Computed values

Within vdW-DF-cx, cubic In8AuNi3 (Pm-3m) (remark: doubtful) is found to have an AuIn2–NiIn2 mixing energy (Fm-3m endmembers as reference) of 9.111 meV per atom.
monoclinic Al2RbKS4 (Pm) was studied in evGW0@r2SCAN, where its calculated minimum direct energy gap equals 5.603 eV.
LaPt4Ag (P-6m2) was studied in PET-MAD-S 1.6 (machine-learned potential) (remark: without LO-TO splitting), where its highest phonon wavenumber at q = 0 (without LO–TO splitting) equals 223 cm^-1.
Within r²SCAN, MoSi2-type Ti2Pd (I4/mmm) (-1.5% biaxial strain in the (110) plane) is found to have a frequency of the lowest Γ-point optical mode (negative values denote imaginary frequencies) of 151.3 cm^-1.
orthorhombic FeMnCo2Sc2Ge4 (C222) was studied in AM05 (remark: not the ground state; doubtful: it includes the strain energy of another functional's geometry), where its formation energy equals -0.44 eV/atom.
rhombohedral Al7P2Sb5 (R3m) was studied in DFT-LDA (remark: doubtful: it includes the strain energy of another functional's geometry), where its formation energy equals -0.22 eV/atom.
In the lab, TaS2 (Fmm2) shows a volume of 35.06 Å³/atom (diffraction). 3R-tantalum disulfide was studied in r2SCAN+rVV10, where its atomic volume equals 19.6 Å3/atom.
Within PET-OMat-S (machine-learned potential), orthorhombic PbRb2As2 (Ibam) is found to have a polycrystalline shear modulus in the Voigt-Reuss-Hill approximation of 4.33 GPa, a modulus of elasticity (Hill average) of 11.87 GPa, a largest normal-mode wavenumber at the simulation cell's Brillouin-zone center of 177.0 cm^-1, a Poisson's ratio from the Hill-averaged bulk and shear moduli of 0.371, a polycrystalline P-wave velocity of 2.197 km/s and a transverse wave speed c_T in a polycrystalline solid of 0.993 km/s.
Within r²SCAN, tetragonal RuMoVTa (P4mm) ((100)-plane biaxial strain: +0.5%) is found to have an atomic volume of 15.2 Å3/atom.
cubic Co4ZrSc (F-43m) was studied in PET-OMat-S (machine-learned potential), where its frequency of the lowest Γ-point optical mode (negative values denote imaginary frequencies) equals 139.8 cm^-1.
orthorhombic Co6Ti2ZrGe3 (Immm) was studied in r2SCAN+rVV10, where its electronic density of states near the Fermi level (within about 0.4 eV) equals 0.212 states/eV per atom, its spin polarization ratio near the Fermi energy equals 91.11 %, its maximum atom-resolved spin moment equals 1.195 μB and its TiCo2Ge–ZrCo2Ge mixing energy (Fm-3m endmembers as reference) equals 10.81 meV per atom.
Within GGA-PBEsol, Ca4N2ClI (R-3m) (remark: without LO-TO splitting) is found to have a highest phonon wavenumber at q = 0 (without LO–TO splitting) of 484 cm^-1.
orthorhombic Cu3Ba2S5 (Cmmm) (+3% (001) biaxial strain, out-of-plane dimension fixed) was studied in PET-MAD-S 1.6 (machine-learned potential), where its strain-induced change in total energy equals 21.32 meV per atom and its mean biaxial stress (tension positive) equals 4.312 GPa.
MnCo5Ni2 (I4/mmm) was studied in HSE, where its frequency of the lowest Γ-point optical mode (negative values denote imaginary frequencies) equals 127.8 cm^-1.
tetragonal Zn6AuPdIr4 (I4/mmm) (-1% [001] uniaxial strain) was studied in GGA-PBEsol, where its electronic density of states near the Fermi level (within about 0.4 eV) equals 0.492 states/eV per atom, its strain-induced change in total energy equals 0.544 meV per atom and its longitudinal stress in uniaxial tension (+) or compression (−) equals -1.408 GPa.
Sc3InB4 (Pmmm) was studied in MACE-MPA-0 (machine-learned potential) (remark: doubtful: it relaxed to a cell whose proportions differ from the given one's by over 8%), where its polycrystalline shear modulus in the Voigt-Reuss-Hill approximation equals 76.22 GPa, its modulus of elasticity (Hill average) equals 185.8 GPa, its Poisson's ratio from the Hill-averaged bulk and shear moduli equals 0.219, its polycrystalline P-wave velocity equals 6.788 km/s, its transverse wave speed c_T in a polycrystalline solid equals 4.072 km/s and its Debye temperature from elastic constants equals 567.1 K.
Measurements on GaTe (C2/m) find a volume of 29.94 Å³/atom (diffraction). rhombohedral gallium telluride (GaTe) (R-3m) was studied in r2SCAN+D3(BJ), where its atomic volume equals 30.5 Å3/atom.
Within DFT-LDA, Zr3S5Te (P3m1) (at 1.5 GPa) is found to have a calculated E_g of 0.00 eV.
Within HSE06+D3(BJ), monoclinic In2Si2Te3S3 (Cm) is found to have a calculated E_g of 1.31 eV.
Within r²SCAN, triclinic ZnMgGeSeS3 (P1) is found to have an electron effective mass m* of 0.30 m0.
Na3VO8 (I-42m) was studied in LDA+U, where its atomic volume equals 10.7 Å3/atom.
Within GGA-PBEsol, hexagonal IrRu5 (P-62m) (remark: without LO-TO splitting) is found to have a highest phonon wavenumber at q = 0 (without LO–TO splitting) of 266 cm^-1.
8H-zinc sulfide (+1.6% (11-20) biaxial strain, out-of-plane dimension fixed) was studied in r²SCAN, where its strain-induced change in total energy equals 5.567 meV per atom and its mean biaxial stress (tension positive) equals 2.755 GPa.
Nb3Ta2Mo4 (P-3m1) was studied in GGA-PBEsol (remark: without LO-TO splitting), where its highest phonon wavenumber at q = 0 (without LO–TO splitting) equals 247 cm^-1.
rhombohedral RhNaSe2 (R3m) was studied in GGA-PBEsol (remark: doubtful: the cell is unstable against strain in DFT), where its elastic modulus C11 equals 106.4 GPa, its elastic modulus C12 equals 39.60 GPa, its elastic modulus C13 equals 34.31 GPa, its elastic modulus C33 equals 93.03 GPa and its elastic modulus C44 equals -12.78 GPa.
tetragonal CuCs5O2Te (P4/mmm) (at 1.5 GPa) was studied in MACE-MPA-0 (machine-learned potential), where its atomic volume equals 36.4 Å3/atom.
monoclinic NbRb2CsSe3Te (Cm) was studied in r²SCAN, where its formation energy equals -1.26 eV/atom.
rhombohedral CaSrNCl (R3m) was studied in HSE, where its calculated E_g equals 3.18 eV.
tetragonal GaNi4Fe3 (P4/mmm) was studied in GGA-PBEsol, where its formation energy equals -0.13 eV/atom.
tetragonal PdPtFe2 (P4/mmm) ((001)-plane biaxial strain: +1.6%) was studied in HLE17, where its net magnetization equals 1.72 μB/atom.
Within r2SCAN+rVV10, monoclinic ZnMn3S2Te2 (Pm) is found to have a m_h* (harmonic average over directions) of 0.860 m0 and a maximum atom-resolved spin moment of 4.430 μB.
Within GGA-PBEsol, K5AuO2S (P4/mmm) is found to have a calculated E_g of 1.56 eV.